First-principles data

Task: estimate the HISS result for Al$_{5}$Co$_{6}$Ga (Cmmm).
Answer: average DOS within approximately ±0.4 eV of the Fermi level 0.237 states/eV per atom

Task: estimate the PET-OMAD-S (machine-learned potential) result for Al$_{2}$As$_{3}$B$_{5}$Sb$_{4}$ (R3m).
Answer: stiffness matrix element C44 43.34 GPa, Poisson's ratio (Voigt–Reuss–Hill average) 0.286, hardness (Vickers, empirical estimate) 6.236 GPa, longitudinal acoustic velocity (polycrystalline average) 5.107 km/s, transverse elastic wave velocity in the polycrystal 2.795 km/s and Debye temperature (elastic) 351.5 K

Q: What does DFT-PBEsol give for InNi$_{3}$Sn$_{2}$ (P6/mmm)?
A: The average DOS within approximately ±0.2 eV of the Fermi level is 0.355 states/eV per atom, the Hill shear modulus is 58.70 GPa, the Hill-averaged Young's modulus is 152.6 GPa, the stiffness matrix element C11 is 200.6 GPa, the stiffness matrix element C12 is 99.27 GPa and the stiffness matrix element C13 is 74.35 GPa.

Task: estimate the DFT-r2SCAN result for Al$_{2}$In$_{3}$P$_{3}$Sb$_{2}$ (Imm2) (ε_[100] = -0.5%, uniaxial).
Answer: electron band mass 0.11 m_e

Q: What does DFT-PBEsol give for AsCaCuF (P4/nmm)?
A: The mean atomic volume is 16.0 Å^3/atom.

Q: What does HSE06+D3(BJ) give for Ca2N (R-3m)?
A: The average DOS within approximately ±0.2 eV of the Fermi level is 0.222 states/eV per atom and the average Fermi velocity is 6.123 10⁵ m/s.

Task: estimate the WC result for Al$_{4}$CoNi$_{2}$Ta (P4/mmm).
Answer: net magnetic moment μ 0.10 μB per atom

Q: What does HSE12s give for AgTl$_{5}$ (I4/mcm)?
A: The min. optical phonon freq. at Γ (imag. as negative) is 16.39 cm^-1.

Task: estimate the DFT-PBEsol result for Y3Sc3Zn2N2 (R-3m).
Answer: mean atomic volume 18.7 Å^3/atom

Task: estimate the EV93 result for AgCuHg$_{5}$ (I4mm).
Answer: average DOS within approximately ±0.2 eV of the Fermi level 0.322 states/eV per atom

Task: estimate the DFT-PBEsol result for CoGe2 (Cmce).
Answer: average DOS within approximately ±0.4 eV of the Fermi level 0.443 states/eV per atom, Hill shear modulus 75.77 GPa, Hill-averaged Young's modulus 194.0 GPa, Poisson's ratio (Voigt–Reuss–Hill average) 0.280, longitudinal acoustic velocity (polycrystalline average) 5.547 km/s and transverse elastic wave velocity in the polycrystal 3.065 km/s

Task: estimate the DFT-r2SCAN result for BrLaO$_{2}$Pb (I4mm).
Answer: length of lattice vector a 4.103 Å, cell length c 13.22 Å, density ρ 6.833 g cm⁻³ and average nearest-neighbour interatomic distance 2.564 Å

Task: estimate the PBEsol+D3(BJ) result for C$_{4}$H$_{8}$N$_{3}$O$_{4}$P (P1).
Answer: theoretical minimum direct energy gap 3.535 eV

Task: estimate the DFT-HSE06 result for CsCl-type AuTi (remark: doubtful).
Answer: net magnetic moment μ 0.67 μB per atom

Q: What does PET-OMat-S (machine-learned potential) give for Au$_{4}$CuGa$_{2}$Mn (P4/mmm) (remark: not the ground state; without LO-TO splitting)?
A: The highest-frequency Γ mode without LO–TO splitting is 178 cm^-1.

Task: estimate the r2SCAN+rVV10 result for Co$_{2}$NbRu$_{2}$Zr (Imm2).
Answer: ΔH$_{f}$ -0.14 eV per atom

Task: estimate the DFT-r2SCAN result for Co$_{5}$Cr (P4/mmm).
Answer: net magnetic moment μ 1.40 μB per atom

Task: estimate the DD-PBE0 result for C$_{6}$H$_{14}$N$_{2}$ (P2$_{1}$/c) (+2.25% (001) biaxial strain, out-of-plane dimension fixed).
Answer: theoretical minimum direct energy gap 7.959 eV

Task: estimate the RPA@r2SCAN result for BaKP (F-43m).
Answer: ΔH$_{f}$ -0.83 eV per atom

Task: estimate the DFT-r2SCAN result for Ti3Ga5 (Pmmm).
Answer: mean atomic volume 15.5 Å^3/atom

Task: estimate the PET-OMat-S (machine-learned potential) result for Co3Ni7 (Amm2) (+2% uniaxial strain along [100], other dimensions held).
Answer: E$_{strain}$ 3.473 meV per atom and σ (uniaxial, tension positive) 5.120 GPa

Task: estimate the DFT-HSE06 result for Pd7Pb (Fm-3m).
Answer: B$_{0}$ 158 GPa

Task: estimate the DFT-HSE06 result for CsN$_{2}$V (Fd-3m) (ε_[110] = +1%, uniaxial).
Answer: density ρ 4.939 g cm⁻³, average nearest-neighbour interatomic distance 2.199 Å, minimum first-shell coordination distance d$_{min}$ of N 1.792 Å, largest N–ligand distance in the first coordination shell 1.798 Å and mean transverse normal strain -0.298 %

Q: What does vdW-DF3-opt2 give for ThSi2-type Si$_{2}$Y (under biaxial strain of +0.5% in the (110) plane)?
A: The mean atomic volume is 19.2 Å^3/atom.
When unstrained Si2Y (P6/mmm) is measured, the volume is 17.71 Å³/atom (diffraction).

Q: What does LDA (VWN) give for AgCuZn4 (C2/m)?
A: The theoretical bandgap is 0.00 eV.

Q: What does TASK give for Mg$_{2}$O$_{3}$Ta (Immm) (lattice parameters set to Mg$_{2}$VO$_{3}$ values) (remark: doubtful: a missing or small moment may come from starting with too little spin, or none)?
A: The theoretical bandgap is 0.00 eV.

Task: estimate the DFT-PBEsol result for As$_{6}$Mo$_{2}$NbTa (Cm) (pressure: 12 GPa).
Answer: average DOS within approximately ±0.2 eV of the Fermi level 0.391 states/eV per atom

Task: estimate the DD-RSH-CAM result for 2H-Se$_{2}$W (sheared by +3.38% between the [1-100] and [11-20] axes).
Answer: 50th-percentile optical transition energy 4.801 eV

Q: What does DFT-r2SCAN give for C$_{2}$IrLa (P4$_{1}$)?
A: The ΔH$_{f}$ is -0.49 eV per atom.

Q: What does DFT-PBEsol give for C$_{7}$Cr$_{3}$Ta$_{4}$ (R3) (UUD spin structure)?
A: The average DOS within approximately ±0.4 eV of the Fermi level is 0.511 states/eV per atom, the spin polarization near the Fermi level is 1.35 %, the largest local spin magnetic moment μ$_{spin}$ is 1.488 Bohr magnetons and the energy relative to the ferromagnetically initialized state is 10.29 meV per Cr atom.

Task: estimate the DFT-r2SCAN result for CoHf$_{4}$Se$_{8}$ (C2/m).
Answer: density ρ 7.858 g cm⁻³, average nearest-neighbour interatomic distance 2.630 Å, length of lattice vector a 12.26 Å, length of lattice vector b 7.479 Å, cell length c 8.903 Å and ∠(a, c) of the conventional cell 133.4 °

Task: estimate the DFT-PBEsol result for IPSr$_{2}$ (R-3m).
Answer: ΔH$_{f}$ -1.53 eV per atom